## CdMgGe2O6 (R3)
HSE06@PBE results
computed band gap: 3.87 eV

## Li2GeWO6 (R-3), +3.6% biaxial strain in the (10-10) plane
DFT-PBE results
lattice constant c: 13.71 Å
density: 5.891 g/cm³
mean distance to the nearest neighbour: 1.944 Å
shortest distance from O to its first shell of neighbours: 1.898 Å
longest distance from O to its first shell of neighbours: 2.064 Å
strain normal to the (10-10) plane: -1.955 %

## Cu4PtPdCo2 (P4mm), (001) biaxial strain, ε = -0.75%
DFT-PBE results
net magnetic moment: 0.47 μB/atom

## germanium carbide (P-6m2)
DFT-PBE results
remark: doubtful
density of states within about 0.2 eV of the Fermi level: 0.392 states/eV per atom

## SnSe2 (Fd-3m)
DFT-PBEsol results
volume: 26.3 Å³/atom
expt.: SnSe2 (P-3m1): volume = 25.74 Å³/atom (diffraction)

## potassium chlorostannate (P2_1/c)
DFT-PBEsol results
formation energy: -1.55 eV/atom
expt.: K2SnCl6 (cubic, Fm-3m): formation enthalpy = -1482 kJ/mol

## ScTi4TaGa8 (C2/m), -3% uniaxial strain along [001], other dimensions held
DFT (LDA) results
density of states within about 0.4 eV of the Fermi level: 0.662 states/eV per atom

## CuPt-ordered GaP0.5As0.5
DFT (r2SCAN) results
remark: doubtful: it includes the strain energy of another functional's geometry
formation energy: -0.47 eV/atom

## NbZrSiGe (Pmm2)
DFT-PBEsol results
density of states within about 0.2 eV of the Fermi level: 0.473 states/eV per atom

## CdPb2Br6 (P3m1)
rev-vdW-DF2 results
remark: without LO-TO splitting
highest zone-center phonon frequency: 156 cm-1

## Zn4Te2SSe (P1)
mBJ results
computed band gap: 2.22 eV

## ZrGe2SiO8 (P2/m)
DFT-PBE results
density: 5.289 g/cm³
mean distance to the nearest neighbour: 1.872 Å
lattice constant a: 5.879 Å
lattice constant b: 6.436 Å
lattice constant c: 7.144 Å
β of the conventional cell: 114.3 °

## Sc2In2GaN5 (R3m), +0.75% biaxial strain in the (0001) plane
DFT (LDA) results
computed band gap: 1.67 eV

## aluminium nitride, ultrathin sheet, uniaxial strain of -0.8% parallel to the shortest primitive vector
DFT-PBEsol results
ionization energy: 5.42 eV

## Ni3Fe (R-3m), -1.5% biaxial strain in the (0001) plane
DFT-PBEsol results
lattice constant a: 2.421 Å
lattice constant c: 24.38 Å
density: 9.337 g/cm³
mean distance to the nearest neighbour: 2.421 Å
shortest distance from Fe to its first shell of neighbours: 2.421 Å
longest distance from Fe to its first shell of neighbours: 2.464 Å

## Zr2SrBaO6 (Amm2), +1.5% shear deformation between [010] and [001]
DFT-PBEsol results
computed band gap: 3.27 eV